monoclinic CuZrHf(111) surface [C2/m] | r²SCAN | surface energy: 2.1 J/m²
triclinic VCuK2Se2S2 [P-1] | r²SCAN | volume: 26 Å³ per atom
monoclinic niobium oxide triiodide [Cm] | r²SCAN, static, by perturbation theory | powder-averaged static d: 34.13 pm/V | largest static d for like polarisations: 51.88 pm/V
monoclinic W2HgSmO8 [P21/c] | r²SCAN+rVV10 | shear modulus: 26 GPa | Young's modulus: 63 GPa
monoclinic hafnium pyrophosphate [P21/c] | HSEsol | magnetic moment: 0.0 μB per atom
triclinic Al7ZnSc3Ge [P-1] | r²SCAN | magnetic moment: 0.0 μB per atom
BiInSnGeTe6 [R3] | r²SCAN+rVV10 | shear modulus: 14 GPa | Young's modulus: 34 GPa
orthorhombic IrRh8Ru2V [Pmm2] | r²SCAN | volume: 14 Å³ per atom
Sc2TiN3 [Immm] | GGA-PBEsol | shear modulus: 186 GPa | Young's modulus: 443 GPa
MgSiN2 [P41212] | r²SCAN | electronic permittivity: 4.02 | lowest optical vibration at Γ: 130 cm⁻¹ | highest vibration at Γ, with the longitudinal shift: 1049 cm⁻¹
monoclinic Ti2HfSc5N8 [P2/m] | r²SCAN | width of the clear window above the lowest plasmon: 0.00 eV | width of the hyperbolic range of photon energy: 0.09 eV | chroma C*: 12 | lightness L*: 44 | redness a*: 11 | yellowness b*: -5
orthorhombic WY2N4 [Pnma] | HSE | calculated least direct gap: 3.37 eV
hexagonal Cu3Mn [P63/mmc] | r²SCAN | mean linear thermal expansion at 300 K in the full quasi-harmonic approximation by r2SCAN: 17.7 10⁻⁶/K | share of the positive part of the expansion at 300 K that modes with a negative Grüneisen parameter cancel, by r2SCAN: 0.00 %
1T-hafnium disulphide | r²SCAN+rVV10 | calculated least direct gap: 2.19 eV
La2TaNbO2N4 [Pmn21] | MPB, on r²SCAN with the gap of HSE06 | least pitch of two waveguides at 633 nm: 500 nm
rhombohedral Sc2CSb [R-3m] | r²SCAN | shear modulus: 57 GPa | Young's modulus: 145 GPa
sulvanite-type Cu3VTe4 [P-43m] | r²SCAN | magnetic moment: 0.0 μB per atom
hexagonal beryllium selenide [P63mc] | r²SCAN+rVV10 | lattice thermal conductivity along a at 300 K by the Boltzmann equation in r2SCAN: 84.12 W/(m K) | lattice thermal conductivity along b at 300 K by the Boltzmann equation in r2SCAN: 84.12 W/(m K) | lattice thermal conductivity along c at 300 K by the Boltzmann equation in r2SCAN: 66.05 W/(m K) | free path beyond which half of the heat is carried at 300 K by the Boltzmann equation in r2SCAN: 120.1 nm | mean lattice thermal conductivity with one isotope of each element at 300 K by the Boltzmann equation in r2SCAN: 178.02 W/(m K) | share of the heat-carrying phonons' scattering that is by four-phonon collisions at 300 K by the Boltzmann equation in r2SCAN: 7.4 %
monoclinic SnCs2GeTe4 [P21/c] | r²SCAN+rVV10 | density: 4.98 g/cm³ | energy above competing phases: -5 meV/atom | cohesive energy: 3.08 eV/atom
hexagonal zirconium mononitride [P63/mmc] | r²SCAN+rVV10 | volume: 12 Å³ per atom; vs observed: ZrN (Fm-3m): volume 11.99 Å³/atom (diffraction)
tetragonal BeZnTe2 [I-42d], temperature: 300 | Boltzmann equation in PET-MAD, on a structure that the potential relaxed and DFT didn't | mean lattice thermal conductivity at 300 K by the Boltzmann equation in a learned potential: 17.48 W/(m K) | lattice thermal conductivity in its best direction at 300 K by the Boltzmann equation in a learned potential: 18.06 W/(m K) | lattice thermal conductivity in its worst direction at 300 K by the Boltzmann equation in a learned potential: 16.33 W/(m K) | ratio of the best direction's lattice thermal conductivity to the worst's at 300 K by the Boltzmann equation in a learned potential: 1.11 | mean lattice thermal conductivity with one isotope of each element at 300 K by the Boltzmann equation in a learned potential: 18.41 W/(m K) | mean width of the phonons, as a share of their frequency, at 300 K by the Boltzmann equation in a learned potential: 0.57 %
orthorhombic sodium zinc antimonide(010) surface [Pnma] | r²SCAN | surface energy: 0.5 J/m²
AcBi2 [C2/m] | r²SCAN+rVV10 | formation energy: -0.9 eV per atom
trigonal Sn12AgPd11Mg9Li15 [P3m1] | r²SCAN+rVV10 | volume: 17 Å³ per atom